Calculated properties

At the r2SCAN meta-GGA level, CRhTi2 (P63/mmc) shows a cell volume per atom of 12.7 Å³ per atom.
At the rev-vdW-DF2 level, PdW4 (Fmmm) (remark: doubtful: it includes the strain energy of another functional's geometry) shows a formation enthalpy of 0.06 eV per atom.
According to GGA-PBEsol, B3Nb2 (Imm2) has a formation enthalpy of -0.60 eV per atom.
At the HSE06 hybrid DFT level, Pb4MgS5 (R-3m) shows a cell volume per atom of 24.7 Å³ per atom.
At the SevenNet-0 (machine-learned potential) level, Al4NbZr (P6/mmm) shows a formation enthalpy of -0.37 eV per atom.
According to GGA-PBEsol, Cr2In (I4/mmm) (remark: without LO-TO splitting) has a highest optical phonon frequency at Γ of 345 1/cm.
At the GGA-PBEsol level, In2MgS3Se (P1) (uniaxially strained by +3.6% along [100]) shows a lowest Γ-point phonon frequency excluding acoustic modes (imaginary reported as negative) of 74.50 1/cm, a mean high-frequency relative permittivity of 5.851 and a polarization-averaged long-wavelength refractive index of 2.419.
At the GGA-PBEsol level, elpasolite Cl6Cs2LaLi shows a theoretical lowest direct bandgap of 4.828 eV.
Experimentally, Cl2Zn (P21/c) has a volume of 25.10 Å³/atom (diffraction). At the WC level, α-Cl2Zn (remark: doubtful: it relaxed to a cell whose proportions differ from the given one's by over 8%) shows a cell volume per atom of 22.6 Å³ per atom.
According to r2SCAN+D3(BJ), GeS2Se6Sn3 (P3m1) (uniaxially strained by -2.4% along [1-100]) has a lowest Γ-point phonon frequency excluding acoustic modes (imaginary reported as negative) of 15.06 1/cm.
At the GGA-PBEsol level, AuPdSn (Pmn21) (with the lattice vectors of AuInSn) shows an average DOS within approximately ±0.4 eV of the Fermi level of 0.525 states/eV per atom, a direction-averaged Drude plasma frequency of 4.821 eV and an orientation-averaged ρλ product of 13.78 10⁻¹⁶ Ω m².
According to HSE06 hybrid DFT, anti-K2NiF4-type Bi2Ca4O (+1.5% shear deformation between [100] and [001]) has a theoretical lowest direct bandgap of 1.794 eV, a total energy per atom referenced to zero strain of 0.511 meV/atom and a shearing stress of 0.411 GPa.
According to optB86b-vdW, AlGaSe4 (P1) has a theoretical band gap E_g of 0.66 eV.
At the PET-MAD-S 1.6 (machine-learned potential) level, GePV (P4/nmm) shows a formation enthalpy of -0.30 eV per atom.
At the r2SCAN meta-GGA level, Br2I4InNaSr2 (P1) shows a hole effective mass (harmonic mean over directions) of 3.972 m_0, a frequency of the highest optical mode at Γ in the computed cell of 154.6 1/cm and a ΔE_mix vs. R3 NaSr2InBr6 and R3 NaSr2InI6 of 6.915 meV/atom.
At the HISS+SOC level, In2S3Sb2Te3 (R-3m) (with the lattice vectors of Bi2Sb2S3Te3) shows a theoretical band gap E_g of 0.00 eV.
At the r2SCAN meta-GGA level, AlCo2Ga (P4/mmm) (remark: without LO-TO splitting) shows a highest optical phonon frequency at Γ of 378 1/cm.
At the HSE06 hybrid DFT level, LaZn3Al (I4mm) shows an average DOS within approximately ±0.2 eV of the Fermi level of 0.346 states/eV per atom, a shear modulus (VRH average) of 49.18 GPa, a Hill-averaged Young's modulus of 119.5 GPa, an elastic stiffness constant C11 of 146.1 GPa, an elastic stiffness constant C12 of 19.60 GPa and an elastic stiffness constant C13 of 46.34 GPa.
At the r2SCAN meta-GGA level, Al2AsBi3GaIn (Pm) (at 1 GPa) shows a lowest Γ-point phonon frequency excluding acoustic modes (imaginary reported as negative) of 17.90 1/cm.
At the rVV10 level, BaBi2O4 (C2/m) (at 4.5 GPa) shows a cell volume per atom of 17.7 Å³ per atom.
According to GGA-PBEsol, CdZn3O4 (Pmm2) has a lowest Γ-point phonon frequency excluding acoustic modes (imaginary reported as negative) of 64.91 1/cm, a lattice thermal conductivity at 300 K, averaged over x, y and z of 14.75 W m⁻¹ K⁻¹ and a mean κ_lat of the monoisotopic crystal at T = 300 K of 15.63 W m⁻¹ K⁻¹.
According to r2SCAN meta-GGA, Mg2Pd2Zn (Immm) has a lowest Γ-point phonon frequency excluding acoustic modes (imaginary reported as negative) of 65.20 1/cm.
According to r2SCAN meta-GGA, CNbRuW (P-6m2) has an electrical resistivity at 300 K of 42.2 uOhm cm.
At the GGA-PBEsol level, δ-Al3Ni2 (P-3m1) (remark: without LO-TO splitting) shows a highest optical phonon frequency at Γ of 385 1/cm.
According to r2SCAN meta-GGA, MgBeZn4S6 (P3m1) (on the lattice of MgBeZn4Se6) has an average nearest-neighbor distance of 2.399 Å and a mean S-site bond distance (CN = 4) of 2.442 Å.
According to PBEsol on HSE06 bands with spin–orbit coupling, Li3N (Pm-3m) (+1% uniaxial strain along [001]) has an electron mobility (directional average, 300 K) of 543.8 cm2/V·s, a μ_e along the stress axis at 300 K of 557.4 cm2/V·s, an average electron mobility perpendicular to the stress at 300 K of 537.0 cm2/V·s, a μ_p at 300 K (isotropic average) of 29.98 cm2/V·s, a hole mobility parallel to the applied stress at 300 K of 31.11 cm2/V·s and a mean hole mobility transverse to the applied stress at 300 K of 29.41 cm2/V·s.
Experiment gives O3TiZn (R-3) a band gap of 3.1 eV. According to HSE06 hybrid DFT, LiNbO3-type O3TiZn has a theoretical lowest direct bandgap of 4.641 eV.
According to r2SCAN meta-GGA, Li2In2SeS3 (C2) has a hole effective mass (harmonic mean over directions) of 0.620 m_0 and a frequency of the highest optical mode at Γ in the computed cell of 367.7 1/cm.
According to GGA-PBEsol, PdTa (P4/nmm) (+3% biaxial strain in (001), no Poisson relaxation) (remark: without LO-TO splitting) has a highest optical phonon frequency at Γ of 175 1/cm.
According to r2SCAN meta-GGA, CaCo2SiPb (I4mm) has a lowest Γ-point phonon frequency excluding acoustic modes (imaginary reported as negative) of 119.6 1/cm.
At the GGA-PBEsol level, PdPt3Si2Y2 (P3m1) shows a lowest Γ-point phonon frequency excluding acoustic modes (imaginary reported as negative) of 70.94 1/cm, an ab-plane electron-phonon resistivity at 300 K of 15.01 uOhm cm, a phonon contribution to the c-axis resistivity at 300 K of 51.47 uOhm cm, an electron-phonon coupling strength λ of 0.366 and a 300 K electron mean free path of 7.704 nm.
At the HSE06 hybrid DFT level, Be2GeP4Ti (I-4) shows a theoretical band gap E_g of 1.48 eV.